First-principles data

At the LDA level, NaGaSn (P63/mmc) shows a volume per atom of 25.6 Å^3/atom.
According to N12, Pb₂HgZnTe₄ (lead mercury zinc telluride) (Pmm2) (remark: doubtful: the gap is so narrow that the bands may be crossed or inverted) has a calculated electronic band gap of 0.12 eV.
At the r2SCAN level, Ti2NbSb (P4/mmm) shows a resistivity ρ at 300 K of 27.0 uOhm cm.
According to PBEsol, the W-Ru-Al-Ga compound W₂Ru₆Al₃Ga (I4mm) has a mass density of 11.37 g/cm3, an average nearest-neighbor distance of 2.596 Å, a unit-cell edge length a of 4.241 Å, a lattice constant c of 18.27 Å, a mean interatomic distance between aluminum and its 14 nearest neighbouring atoms of 2.769 Å and a mean interatomic distance between gallium and its 14 nearest neighbouring atoms of 2.770 Å.
According to HSE06, NaSr₂LaSe₄ (sodium strontium lanthanum selenide) (P2/m) has a calculated smallest valence-to-conduction band gap at the same k-point of 2.274 eV.
At the mTASK level, CaAl₂TiO₆ (calcium aluminum titanium oxide) (R-3) (remark: doubtful) shows a hole eff. mass (directional harmonic avg.) of 1.046 mₑ.
According to r2SCAN+D3(BJ), HgGaBr₄ (mercury gallium bromide) (P-1) (remark: without LO-TO splitting) has a maximum zone-center phonon frequency (no LO-TO splitting) of 295 1/cm.
At the r2SCAN level, the Mg-Ag-Zn compound Mg₆AgZn (I4/mmm) shows an average DOS within approximately ±0.2 eV of the Fermi level of 0.326 states/eV per atom.
According to rSCAN, Mg3AuAl3Si2 (P-62m) (remark: doubtful: it includes the strain energy of another functional's geometry) has an enthalpy of formation of -0.27 eV/atom.
Experimentally, InN (F-43m) has a highest zone-centre phonon of 457 cm⁻¹ (film, Raman scattering). At the AM05 level, InN (F-43m) (-1.6% biaxial strain in the (001) plane) (remark: without LO-TO splitting) shows a maximum zone-center phonon frequency (no LO-TO splitting) of 456 1/cm.
At the r2SCAN level, BeInAlTeSe₃ (P1) (at 6 gigapascals) shows a unit-cell edge length a of 5.521 Å, a unit cell dimension b of 5.545 Å, a lattice constant c of 6.542 Å, a mass density of 5.251 g/cm3, an average nearest-neighbor distance of 2.310 Å and a shortest Se nearest-neighbour distance of 2.208 Å.
At the HSEsol level, Cd3ZnSe4 (R3m) (at 4 GPa) (remark: without LO-TO splitting) shows a maximum zone-center phonon frequency (no LO-TO splitting) of 247 1/cm.
At the mBEEF level, BaMgSbH (P3m1) shows a volume per atom of 26.3 Å^3/atom.
According to r2SCAN, MoAu2Cu (P4mm) has a c-axis resistivity scaling figure of merit (ρ0λ) of 20.52 10⁻¹⁶ Ω m².
According to LDA, RbCO₃ (R-3c) ((11-20) in-plane biaxial strain of -1.2%) (remark: doubtful: the average over energy may be far from the value at the Fermi level itself, and can even change the other way) has an average DOS within approximately ±0.2 eV of the Fermi level of 1.098 states/eV per atom.
According to r2SCAN, the W-Mn-Cr-Al compound WMnCrAl (F-43m) has a mass density of 10.08 g/cm3, an average nearest-neighbor distance of 2.571 Å, a unit-cell edge length a of 5.938 Å and an average distance from the Cr site to its 8 nearest neighbors of 2.571 Å.
According to PBEsol, Li5PS (P4/mmm) has a B0 of 43 GPa.
At the PET-OMat-S (machine-learned potential) level, HfZr₂VN₄ (hafnium zirconium vanadium nitride) (P3m1) shows an enthalpy of formation of -1.50 eV/atom.
According to MS-B86bl, GaAlNP (P3m1) (at 1.5 gigapascals) has a volume per atom of 15.6 Å^3/atom.
According to LMBJ, GaAl₄PN₄ (P1) (remark: doubtful) has a hole eff. mass (directional harmonic avg.) of 1.416 mₑ.
According to PBEsol, Zn4CuSi (P4/mmm) has an average DOS within approximately ±0.2 eV of the Fermi level of 0.264 states/eV per atom, a direction-averaged Drude plasma frequency of 7.459 eV, an in-plane Drude plasma frequency of 7.569 eV, a bare c-axis plasma frequency ωp,c of 7.234 eV, a mean ρ0 × λ over crystal directions of 10.06 10⁻¹⁶ Ω m² and a (ρλ)_ab of 9.721 10⁻¹⁶ Ω m².
At the PET-OMat-S (machine-learned potential) level, Sc₂ZnC (scandium zinc carbide) (P6₃/mmc) shows a B0 of 71 GPa.
When Bi2S3 (phase not stated) is measured, the band gap is 1.3 eV (direct, approximate). According to HSE06, bismuth sulphide (R-3c) has a calculated electronic band gap of 1.50 eV.
At the PBEsol level, Mg₂Cd₂BeTe₅ (magnesium cadmium beryllium telluride) (R3m) shows a hole eff. mass (directional harmonic avg.) of 0.281 mₑ, a GH of 14.04 GPa, a VRH Young's modulus of 37.83 GPa, a stiffness matrix element C11 of 60.72 GPa and a stiffness matrix element C12 of 30.58 GPa.